Simulation summary

GGA-PBEsol predicts that CaMgAsI (Pmm2) (+2% biaxial strain in the (001) plane) has an energy relative to the unstrained cell of 2.358 meV/atom and a mean in-plane stress, positive in tension of 0.526 GPa.
r²SCAN predicts that RbSrFeO3 (Cmce, #64) has a calculated gap between filled and empty bands at the mesh's k-points, which can be wider than the band gap (0 if under 0.1 eV) of 2.53 eV.
DFT-LDA predicts that MgCoO2 (Pmmm, #47) (ε_biax = +1% in the (100) plane) has a lattice constant a of 2.831 Å, a lattice constant b of 2.999 Å, a lattice constant c of 4.197 Å, a density of 5.369 g/cm³, a mean distance to the nearest neighbour of 2.062 Å and a shortest distance from Mg to its first shell of neighbours of 2.062 Å.
GGA-PBEsol predicts that Mn3Co3GaPb (P4mm, #99) has a formation energy of 0.2 eV/atom.
GGA-PBEsol predicts that HfZr2NbO8 (P-4m2, #115) (uniaxial [100] strain of +2%) has a lattice constant c of 10.20 Å, a density of 7.392 g/cm³, a mean distance to the nearest neighbour of 2.062 Å, a shortest distance from Nb to its first shell of neighbours of 2.030 Å, a longest distance from Nb to its first shell of neighbours of 2.063 Å and a mean transverse strain of -0.622 %.
PET-OMAD-S (machine-learned potential) gives ordered Na0.5Li0.5Ta0.5Nb0.5O3 (R3, #146) (ε_biax = -3% in the (11-20) plane) an energy relative to the unstrained cell of 16.46 meV/atom and a mean in-plane stress, positive in tension of -8.152 GPa.
DFT-LDA gives Ni3In2Sb2 (C2/m, #12) a density of states within about 0.2 eV of the Fermi level of 0.496 states/eV per atom.
MS2 predicts that a sheet of PbBr2 (under an in-plane biaxial strain of +2.4%) has an ionization energy of 7.1 eV.
PBE0 predicts that ordered MnPS1.5Se1.5 (Cm, #8) (ε_biax = -0.5% in the (001) plane) (remark: doubtful: the step to a band edge, which was taken from another method's bands, may not hold here) has a calculated smallest direct gap of 3.190 eV.
PET-OMat-S (machine-learned potential) predicts that Co2PdNi4 (R-3m) has a volume of 12 Å³/atom.
PBE+D3(BJ) predicts that ordered Hf0.5Zr0.5S1.5Se0.5 (P3m1, #156) (uniaxial [0001] strain of -1%) has a hole mass (harmonic mean over directions) of 0.294 m_e, an energy relative to the unstrained cell of 0.389 meV/atom and a uniaxial stress, positive in tension of -0.479 GPa.
MS2 predicts that ScGaNb2O8 (C222, #21) (remark: doubtful: it includes the strain energy of another functional's geometry) has a formation energy of -2.8 eV/atom.
r2SCAN+D3(BJ) predicts that trigonal Se (P3121, #152) has a volume of 27 Å³/atom. In the lab, it shows a volume of 27.10 Å³/atom (diffraction).
HSE gives ordered InP0.5As0.5 (P-4m2, #115) (uniaxial [001] strain of +2%) a calculated smallest direct gap of 0.623 eV.
PBE+U gives SrLa2Cr2O7 (I4/mmm) a largest spin moment on one atom of 2.850 μB.
GGA-PBEsol predicts that chalcopyrite AgGaSe2 (I-42d, #122) (remark: doubtful: the gap is so narrow that the bands may be inverted) has a hole mass (harmonic mean over directions) of 0.084 m_e.